Q: What does r2SCAN meta-GGA give for the (11-20) surface plane of copper iridium sulfide (CuIrS₂) in R-3m (7.1 Å thick film)?
A: The ionization energy is 5.32 eV.

Task: estimate the MS1 result for I substituting for Se in tetradymite-type Bi2Te2Se in R-3m (1 in 7).
Answer: calculated maximum gap around the Fermi energy 0.268 eV and calculated E_LUMO − E_HOMO 0.000 eV
Measurements on undoped Bi2Te2Se (tetradymite, rhombohedral, R-3m) find a band gap of 0.26 eV (powder, 300 K, diffuse reflectance FT-IR).

Task: estimate the optB88-vdW result for the (010) surface of ZrTaC2 in Pmmn (6.8 Å film) (remark: doubtful).
Answer: work function 3.49 eV

Task: estimate the PET-OMAD-S (machine-learned potential) result for zirconium palladium indium antimonide (Zr₂Pd₂InSb) in I-42d.
Answer: K0 122 GPa